Dy3Ni13B2 in P6/mmm
functional: PBE
average volume per atom: 12.7 Å^3/atom

Ge₂As₂Te₅ in P3̄m1, (0001) in-plane biaxial strain of +1.6%, no out-of-plane cell relaxation
functional: rSCAN
remark: doubtful: the gap is so narrow that the bands may be inverted
effective mass of electrons: 0.07 m₀

Sc₁₂MnCoTe₄ (scandium manganese cobalt telluride) in P6̄2m, (0001) in-plane biaxial strain of +2.25%, no out-of-plane cell relaxation
functional: PBEsol
nearest-neighbor distance averaged over all atoms: 2.833 angstrom
d_min(Co–first shell): 2.596 angstrom
longest center-to-vertex distance in the Co coordination polyhedron: 2.596 angstrom

Mn₃GaN (manganese gallium nitride) in Pm3̄m, FM ordering
functional: PBEsol
net magnetization: 0.57 μ_B/atom

Au in Fm3̄m, +0.8% isotropic strain within the (001) plane
functional: revPBE
calculated bandgap energy: 0.00 eV
lab value: unstrained Au (Fm-3m): band gap 0 eV (a metal, no gap)

TiWO₅ (titanium tungsten oxide) in I4mm
functional: PBEsol
remark: doubtful: it includes the strain energy of another functional's geometry
formation enthalpy: -2.41 eV/atom

Mo₃TaS₇Te in Cm
functional: r2SCAN+D3(BJ)
density of electronic states g(E) within roughly 0.4 eV on either side of the Fermi level: 0.232 states/eV per atom

In₂AlN₃ (indium aluminum nitride) in Imm2
functional: PW91
remark: doubtful: it includes the strain energy of another functional's geometry
formation enthalpy: -0.37 eV/atom

ψ-In₂Au₃, uniaxially strained by +1% along [112̄0]
functional: PBEsol
density of electronic states g(E) within roughly 0.2 eV on either side of the Fermi level: 0.287 states/eV per atom

K3TaBi2O9 in P4/mmm
functional: PET-OMat-S (machine-learned potential)
bulk modulus K: 101 GPa

Cd₃SeTe₂ in I4̄m2
functional: PBEsol
modulus of rigidity (Hill average): 14.45 GPa
Hill Young's modulus E_H: 39.13 GPa
elastic tensor component C11: 69.35 GPa
elastic tensor component C12: 27.31 GPa
elastic tensor component C13: 38.81 GPa

KMgP (potassium magnesium phosphide) in P4/nmm
functional: RPBE
average volume per atom: 26.5 Å^3/atom

ZrTe₅ (zirconium telluride), free-standing 2D crystal
functional: r²SCAN
lattice parameter a: 4.050 angstrom
b-axis lattice constant: 13.83 angstrom
nearest-neighbor distance averaged over all atoms: 2.889 angstrom
thickness between the outermost atoms: 5.427 angstrom
d_min(Zr–first shell): 2.975 angstrom
longest center-to-vertex distance in the Zr coordination polyhedron: 3.002 angstrom

V₂LiOF₇ in Cm
functional: r²SCAN
maximum local spin moment: 1.010 μ_B

Ba2SrSn3O9 in P4/mmm, -1.5% biaxial strain in the (001) plane
functional: HSE06@PBE
calculated smallest direct gap: 3.640 eV

RbNa5S6 in Amm2, -1.5% biaxial strain in the (010) plane
functional: HSE06
calculated bandgap energy: 1.90 eV

CaMgAsBr in Pmm2
functional: SevenNet-0 (machine-learned potential)
modulus of rigidity (Hill average): 10.26 GPa
Hill Young's modulus E_H: 27.70 GPa
Poisson's ratio (Hill): 0.350
longitudinal sound velocity v_l (polycrystalline): 4.005 km s⁻¹
S-wave velocity of the polycrystalline material: 1.925 km s⁻¹
Debye temperature (elastic): 201.2 K

Pb₂CrWTe₆ (lead chromium tungsten telluride), free-standing 2D crystal
functional: r²SCAN
remark: doubtful
density of electronic states g(E) within roughly 0.2 eV on either side of the Fermi level: 0.457 states/eV per atom
spin polarization near the Fermi level: 22.49 %

TaWMo₄P₆ (tantalum tungsten molybdenum phosphide) in Pmm2, -0.8% isotropic strain within the (010) plane
functional: PET-MAD-S 1.6 (machine-learned potential)
strain energy: 1.813 meV per atom
mean biaxial stress (tension positive): -2.544 GPa

GeAs₂CTe₅ in P3m1
functional: LDA
remark: doubtful: it includes the strain energy of another functional's geometry
formation enthalpy: 0.48 eV/atom

InGaAsBi in R3m
functional: PBEsol
average volume per atom: 29.9 Å^3/atom

intermetallic Zr₂FeCu₃ in R3̄m
functional: optB86b-vdW
remark: doubtful
average volume per atom: 14.5 Å^3/atom

K₄Ni₆AuSi₂ (potassium nickel gold silicide) in R3̄m
functional: PBE
lattice parameter a: 5.580 angstrom
unit cell dimension c: 28.61 angstrom

ordered In₀.₅Ga₀.₅N in Pmc2₁, uniaxially strained by -1% along [001]
functional: PBE
longest center-to-vertex distance in the In coordination polyhedron: 2.183 angstrom

SbTaF8 in Cmmm
functional: HSE06@PBE
calculated bandgap energy: 4.07 eV

ScInAl₂O₆ (scandium indium aluminum oxide) in P3̄m1, uniaxially strained by +2% along [112̄0]
functional: SevenNet-0 (machine-learned potential)
strain energy: 2.439 meV per atom
stress along the uniaxial loading direction (positive for tension): 3.551 GPa

BaSnZr₂O₆ (barium tin zirconium oxide) in I4̄2m
functional: PBE
remark: doubtful
effective mass of electrons: 0.52 m₀

cubic perovskite CaRbCl₃
functional: PBE
Poisson's ratio (Hill): 0.267
longitudinal sound velocity v_l (polycrystalline): 4.158 km s⁻¹
S-wave velocity of the polycrystalline material: 2.346 km s⁻¹
Debye temperature (elastic): 244.6 K

YTaO₄ (yttrium tantalum oxide) in P2₁, +2% isotropic strain within the (001) plane
functional: PET-OMat-S+D3(BJ) (machine-learned potential)
average volume per atom: 12.1 Å^3/atom
lab value: unstrained YTaO4 (P2/c): volume 12.22 Å³/atom (diffraction)

ordered In₀.₄Ga₀.₆P in C2, using the In₂Ga₃As₅ cell parameters
functional: HSE06
calculated bandgap energy: 0.96 eV
lab value: In0.4Ga0.6P (alloy, F-43m): optical gap 1.85 eV (continuous film 3-3.5 nm thick on GaP(111), made by In ion implantation and annealing, optical absorption edge extrapolation)

In2GaAlO6 in Cm, -2.4% uniaxial strain along [100]
functional: PBE
longest center-to-vertex distance in the In coordination polyhedron: 2.394 angstrom
average strain perpendicular to the loading direction: 0.853 %

AgBSi in P63/mmc, at 10 GPa
functional: PET-OMAD-S (machine-learned potential)
average volume per atom: 12.8 Å^3/atom